zinc-blende MnSe [F-43m] / DFT (PBE) / formation enthalpy -0.44 eV atom⁻¹ [observed: MnSe (Fm-3m): formation enthalpy = -160 kJ/mol (powder, vapour decomposition)]
CaFe$_{2}$O$_{2}$Se$_{2}$ [P2$_{1}$/c] / DFT (r2SCAN) / formation enthalpy -1.52 eV atom⁻¹